Experiment gives Nb5Ni (Fd-3m) a volume of 16.44 Å³/atom (diffraction).
Task: estimate the DFT (r2SCAN) result for orthorhombic Nb$_{5}$Ni (space group Cmmm, No. 65).
Answer: volume 16.8 Å³ per atom

Task: estimate the DFT (r2SCAN) result for Pb3SeSTe (space group #15).
Answer: volume 30.4 Å³ per atom

Q: What does DFT-PBEsol give for RhTaO4 (space group P2/c)?
A: The volume is 10.9 Å³ per atom.

Q: What does DFT-PBEsol give for Ba4ZnAg2Al (space group Pmm2)?
A: The volume is 34.2 Å³ per atom.

Q: What does DFT-PBEsol give for tetragonal Sc$_{4}$Ru$_{3}$Co (space group I4/mmm, No. 139)?
A: The volume is 15.6 Å³ per atom.

When CdTe (F-43m) is measured, the volume is 34.01 Å³/atom (diffraction).
Q: What does Stillinger-Weber (force field) give for CdTe (space group Pbca)?
A: The volume is 37.4 Å³ per atom.

Task: estimate the MACE-MPA-0 (machine-learned potential) result for La2O (space group P4/mmm).
Answer: volume 22.6 Å³ per atom

Experiment gives MgO (Fm-3m) a volume of 9.33 Å³/atom (298 K, diffraction).
Task: estimate the LAK result for cubic MgO (space group Fm$\bar{3}$m, No. 225).
Answer: volume 9.3 Å³ per atom